Calculated properties

Formula  Symmetry  System  Functional  Computed band gap [eV]  expt.
Al4AuCu3  P4/mmm, #123  -  HISS+SOC  0.00  -
HfSr2S4  Pbam, #55  +1% strain applied along the [010] axis  r2SCAN+D3(BJ)  1.90  -
Al2GaN3  P6_3mc, #186  P = 8 GPa  LDA  3.55  Al2GaN3 (alloy, P63mc): band gap = 4.87 eV (film, optical transmittance and reflectance)
InPt5  P-62m, #189  biaxially strained by -1.6% in the (0001) plane  HSE06  0.00  -
GaYH6  R-3m, #166  biaxially strained by +1% in the (0001) plane  HISS  0.00  -
TiZrSn2As2  P4mm  on the lattice of TiZrSn2Sb2  HSE06  0.00  -
YGe2NbO8  I-4, #82  lattice parameters set to ScGe2NbO8 values  PBEsol  3.02  -
Al3InTeSe3  Cm, #8  -  r2SCAN+rVV10  1.36  -
3C-SiC  F-43m  +0.75% shear strain between [110] and [001]  TASK  1.94  unstrained SiC (beta, F-43m): band gap = 2.4 eV
Nb4GeSiN2  P-6m2, #187  -  HISS+SOC  0.00  -
TaAu3Se2Te2  Cmm2, #35  -  evGW0@r2SCAN  1.41  -
InBaSi2Ge  Imm2, #44  lattice parameters set to BaInGa2Ge values  HSEsol  0.00  -
Ti2Pt2GeSn  R3m, #160  -  HSE06  1.37  -
NbHfSe2Te2  P-3m1, #164  lattice parameters set to HfTiSe2Te2 values  HSE06+D3(BJ)  0.00  -
Al5In2As6Sb  R3m, #160  biaxially strained by -1.5% in the (0001) plane  HSE06  0.25  -
LiLuOS  P4/nmm  -  HSEsol  3.83  -